Formula	Space group	Case	measured	Method	Result
AcLiSb2Se	Cm, No. 8	wavelength: 1064, thickness: 10	-	r2SCAN+rVV10	CIELAB b* 11; metric chroma (C*) 12; flat-surface solar absorptance 44 %; luminous transmittance in daylight (10 nm film) 56 %; width of the photon-energy interval showing hyperbolic behaviour 2.18 eV; absolute reflectance anisotropy between polarizations at 1064 nm 61 points
Na2O4Se	Fddd, No. 70	-	formation enthalpy -254 kcal/mol (298 K)	r2SCAN meta-GGA	formation energy per atom -1.49 eV atom⁻¹
Ga2Li4O9Si2	P1, No. 1	-	-	r2SCAN, static, by perturbation theory	static powder d_eff 0.25 pm/V; largest static nonlinear optical coefficient d for parallel polarisations 0.50 pm/V
manganese aluminum silicide MnAlSi	Fdd2, No. 43	-	-	DFT-LDA	TDDFT absorption depth at 30.4 nm 50.6 nm; TDDFT absorption depth at 58.4 nm 27.1 nm; reflectance at a wavelength of 30.4 nm from time-dependent density functional theory 0.32 %; reflectance at a wavelength of 58.4 nm from time-dependent density functional theory 18.7 %
KW4O8	I4/m	-	-	r2SCAN meta-GGA	magnetic moment per atom 0.00 μB per atom
sodium indium zirconium bromide NaInZrBr6	R3, No. 146	gap: HSE06, wavelength: 589, thickness: 500	-	r2SCAN with independent particles and HSE06's gap, at 589 nm	index of refraction at λ = 589 nm (if hν is below the direct bandgap) 2.29; birefringence at 589 nm (if below the direct band gap) 0.249
CuAgZn4 intermetallic	F-43m, No. 216	-	-	r2SCAN meta-GGA	calculated band gap E_g 0.00 eV
ClOSb	Pnma, No. 62	-	ClOSb (P21/c): volume 22.66 Å³/atom (diffraction)	r2SCAN+D4	volume per atom 24.4 Å³/atom
lanthanum silver oxide LaAgO2	P3m1, No. 156	-	-	r2SCAN meta-GGA	formation energy per atom -2.24 eV atom⁻¹
sodium strontium lead oxide Na2Sr2PbO5	Cm, No. 8	-	-	r2SCAN meta-GGA	volume per atom 14.9 Å³/atom
Cs2MgO4Si	Cmc2_1, No. 36	temperature: 300	-	Boltzmann equation in PET-MAD, on a structure that the potential relaxed and DFT didn't	MLIP-BTE ⟨κ_lat⟩ at 300 K 1.47 W/m·K; MLIP-BTE lattice thermal conductivity κ_L in the best-conducting direction at 300 K 2.20 W/m·K; MLIP-BTE phonon thermal conductivity at 300 K, minimised over all directions 0.72 W/m·K; highest-to-lowest directional ratio of lattice thermal conductivity κ_l at 300 K obtained by solving the BTE with a machine learning potential (MLP) 3.06; isotopically pure mean κ_L at 300 K (MLIP, BTE) 1.48 W/m·K; MLIP-predicted mean relative line width of the phonon modes at 300 K from the Peierls-Boltzmann equation 3.4 %
SrPd2Tl3	P6/mmm	-	-	r2SCAN meta-GGA	magnetic moment per atom 0.00 μB per atom
Ga2GeS2Si	P2_1/m, No. 11	-	-	HSE06 hybrid DFT	magnetic moment per atom 0.00 μB per atom
rubidium cobalt phosphide RbCo2P2	I4/mmm, No. 139	-	-	r2SCAN meta-GGA	formation energy per atom -0.57 eV atom⁻¹
BF4In	Pbcn, No. 60	-	-	r2SCAN+rVV10	mass per unit volume 3.66 g/cm^3; cohesive energy of the solid 4.81 eV atom⁻¹
rubidium bismuth fluoride RbBi2F7	Pmmn, No. 59	-	-	r2SCAN meta-GGA	volume per atom 18.0 Å³/atom